SevenNet-0 (machine-learned potential) run on MnTl₂GeTe₄ (I4̄2m), +2.4% biaxial strain parallel to (001) finished: average volume per atom = 33.5 Å³/atom [observed: unstrained MnTl2GeTe4 (I-42m): volume = 30.70 Å³/atom (175 K, diffraction)]
PET-OMAD-S (machine-learned potential) run on IrNa₄O₄ (I4/m), under 15 GPa finished: average volume per atom = 11.0 Å³/atom
DFT-PBE run on In4AlP2Sb3 (R3m) finished: average volume per atom = 31.1 Å³/atom
r2SCAN+D3(BJ) run on zinc blende gallium nitride (F4̄3m), +3% axial strain in the [111] direction finished: average volume per atom = 11.8 Å³/atom [observed: unstrained GaN (P63mc): volume = 11.52 Å³/atom (diffraction)]
LAK run on c-sodium thioantimonate finished: average volume per atom = 23.5 Å³/atom [observed: Na3SbS4 (P-421c): volume = 23.39 Å³/atom (diffraction)]
DFT-PBEsol run on Ge₂BiSb₃Te₈ (Cm), under 2 GPa finished: average volume per atom = 28.3 Å³/atom
MACE-MPA-0 (machine-learned potential) run on cubic Laves phase Ir₂Sr, +1% biaxial strain parallel to (001) finished: average volume per atom = 19.6 Å³/atom
PET-OMAD-S (machine-learned potential) run on beta-brass (ZnCu) finished: average volume per atom = 12.3 Å³/atom [observed: volume = 12.77 Å³/atom (diffraction)]